When zinc-blende ZnS is calculated with GGA-PBEsol, the volume per atom is 19.2 Å³ per atom. As measured, it has a volume of 19.78 Å³/atom (diffraction).

When SrAuAs in P-6m2 (-1.2% (0001) biaxial strain) is calculated with HSE03+SOC, the volume per atom is 24.6 Å³ per atom.

When MgNi2Te3 in P6_322 (-1.6% (0001) biaxial strain) is calculated with PBEsol+SOC, the volume per atom is 19.9 Å³ per atom.

We ran GGA-PBEsol on CaPt2As in I-42d and found that its volume per atom is 24.6 Å³ per atom.

When Ir2AgCuAl6 in P3m1 is calculated with r2SCAN meta-GGA, the volume per atom is 15.8 Å³ per atom.

When GaSbAl4N2P4 in Cm is calculated with PET-OMAD-S (machine-learned potential), the volume per atom is 17.7 Å³ per atom.

We ran r2SCAN meta-GGA on ordered BaMg0.75Zn0.25 in P4/mmm and found that its volume per atom is 39.7 Å³ per atom.

When MoRh8 in I4/mmm is calculated with GFN1-xTB (tight binding), the volume per atom is 14.8 Å³ per atom.

We ran MS-PBEl on Ag in Fm-3m (-0.75% biaxial strain in the (111) plane) (remark: doubtful: the k-mesh, or the interpolation on it, may be too coarse) and found that its volume per atom is 17.0 Å³ per atom. In experiments on unstrained Ag (Fm-3m), the volume is 16.87 Å³/atom (diffraction).

When B4NP2As in Pmm2 (at 1 GPa) is calculated with vdW-DF3-opt2, the volume per atom is 14.1 Å³ per atom.

When aluminium antimonide in R-3m is calculated with GGA-PBEsol, the volume per atom is 22.3 Å³ per atom. Measurements on AlSb (F-43m) find a volume of 28.86 Å³/atom (diffraction).

We ran MACE-MPA-0 (machine-learned potential) on Mg2V3O8 in C2/m (+3% (001) biaxial strain) and found that its volume per atom is 11.3 Å³ per atom.

We ran revTPSS on SrAgAs in P-6m2 and found that its volume per atom is 25.0 Å³ per atom. In experiments on SrAgAs (P63/mmc), the volume is 24.55 Å³/atom (diffraction).

We ran r2SCAN meta-GGA on LaSc2O4 in Cmcm and found that its volume per atom is 12.7 Å³ per atom.

When Nb3Cr3C2N4 in P3m1 is calculated with MS-B86bl, the volume per atom is 10.0 Å³ per atom.

When Mg6MnAs2 in P-62m (P-62m ordering, 42% unlike pairs) is calculated with MACE-MPA-0 (machine-learned potential) (remark: not the ground state), the volume per atom is 20.5 Å³ per atom.